Computed values

Calculations on the Al2GaN3 (010) surface (space group Cc, monoclinic) (9.4 Å thick film) with GGA-PBEsol yield a surface energy of 2.19 J/m².
Calculations on a neutral vacant Na site in HfLi2Na2O4 (space group C2/m, monoclinic) (27-atom supercell) with GGA-PBEsol yield a net spin moment of the cell of 1 μB and a largest spin moment on one atom of 0.176 μB.
With r²SCAN, we obtain for the Au4Pd4Hf (110) surface (space group I4/mmm, tetragonal) (12.2 Å thick film) a work function of 4.81 eV.
Calculations on the (100) surface of CaNi2SiAs (space group I4mm) (7.9 Å film) with BLYP yield a density of states within about 0.2 eV of the Fermi level of 0.603 states/eV per atom.
Calculations on MoTiV2S8 (space group Pmm2, orthorhombic) with DFT-LDA yield a density of states within about 0.4 eV of the Fermi level of 0.584 states/eV per atom, a spin polarisation near the Fermi level of 5.85 % and a largest spin moment on one atom of 0.479 μB.
Calculations on Bi3In3TeSe5 (space group Cm, monoclinic) with GGA-PBEsol yield a mean distance from Te to its 6 nearest neighbours of 3.165 Å and a mean distance from Se to its 6 nearest neighbours of 3.078 Å.
Calculations on W3V2N5 (space group P-6m2, hexagonal) with PBEsol+DMFT yield a largest lasting moment of a d shell in the paramagnet of 0.073 μB and a largest instantaneous moment of a d shell of 1.682 μB.
With HSE, we obtain for Ir substituting for W in WAs2 (space group C2/m) (1 in 12) a substitution energy of 0.26 eV.
With GGA-PBEsol, we obtain for a (10-10)-oriented film of SnPtSc (around 8 angstroms thick, outermost platinum swapped out for nickel) a mean distance to the nearest neighbour of 2.612 Å, a height between the outermost atoms of 6.711 Å and a distance from a replaced site to the nearest atom of the rest of the film of 2.464 Å.
With GGA-PBEsol, we obtain for In4RhSc5 (space group P4/mmm, tetragonal) a bulk modulus of 82 GPa.
Experiment gives Ti3Sr4O10 (I4/mmm) a band gap of 3.39 eV (film, 49.3 nm, in the basal plane, ellipsometry and reflectivity). With r²SCAN+D3(BJ)-ATM, we obtain for a Ga-on-Ti substitution (site 2 of 2) in n = 3 Ruddlesden–Popper Ti3Sr4O10 (dopant: Ga, 16.7%) (remark: doubtful: the moment doesn't fit the electron count, so bands are partly filled on this k-mesh) a computed widest gap near the Fermi level of 2.214 eV and a computed gap between filled and empty levels of 0.000 eV.
With HSE, we obtain for the ordered Zr0.5Ti0.5O2 (110) surface (space group I41md, tetragonal) (9.4 Å thick film) an electron affinity of 3.78 eV.
Calculations on a Mn-on-W substitution (6-fold site) in W2Hf (space group P63/mmc, hexagonal) (1 out of 24) with GGA-PBEsol yield a substitution energy of -0.09 eV.
Calculations on ordered Hf1.5Zr0.5Ni3 (space group Cm, monoclinic) with GGA-PBEsol yield an energy of formation of -0.43 eV per atom.
With PBEsol+DMFT, we obtain for Ga2CrSb2 (space group Ibam, orthorhombic) a largest lasting moment of a d shell in the paramagnet of 2.180 μB and a largest instantaneous moment of a d shell of 2.776 μB.
Calculations on the CuCoRu (10-10) surface (space group P-3m1, trigonal) (8.9 Å thick film) with GGA-PBEsol yield a surface energy of 2.58 J/m².
Calculations on a 2D form of Sn3Se4 (space group R-3m, rhombohedral) (2 monolayers) with r²SCAN+rVV10 yield a computed band gap of 0.00 eV.
With TM, we obtain for Al2Au2U (space group Cmme, orthorhombic) (remark: not the ground state) a density of states within about 0.2 eV of the Fermi level of 1.133 states/eV per atom, a spin polarisation near the Fermi level of 51.70 % and a largest spin moment on one atom of 2.398 μB.
Calculations on Ag3Na9Sb4O16 (space group P2, monoclinic) with SevenNet-0 (machine-learned potential) (remark: doubtful: the cell and its end members may not have kept one structure) yield an energy of mixing from Ag3SbO4 and Na3SbO4 in the P4122 structure of -0.062 meV/atom.
Calculations on a N-on-O substitution (next to 1 Cr, 2 Ni and 1 Zn) in NiCrZnO4 (space group Imma, orthorhombic) (1 out of 16) with HSE yield a density of states within about 0.4 eV of the Fermi level of 0.013 states/eV per atom, a net spin moment of the cell of 15 μB and a largest spin moment on one atom of 2.570 μB.
Calculations on a (001)-oriented film of Zn2Ti3O (≈8-Å-thick layer, indices in the ordered crystal's lattice basis) with HSE yield a computed band gap of 0.00 eV.
Calculations on Sc6GeTe3S2 (space group C2, monoclinic) with PET-OMat-S (machine-learned potential) yield a bulk modulus of 68 GPa.
With HSE, we obtain for a neutral Mg-on-Ga antisite in MgPd5Ga2 (space group I4/mmm) (32-atom cell, from the pure elements) (remark: doubtful: it includes the strain energy of another functional's geometry) a defect formation energy of -0.02 eV.
With vdW-DF2, we obtain for an In-on-Ge substitution in Cu2SrGeSe4 (space group Ama2, orthorhombic) (dopant: In, 25%) a computed widest gap near the Fermi level of 0.608 eV and a computed gap between filled and empty levels of 0.000 eV.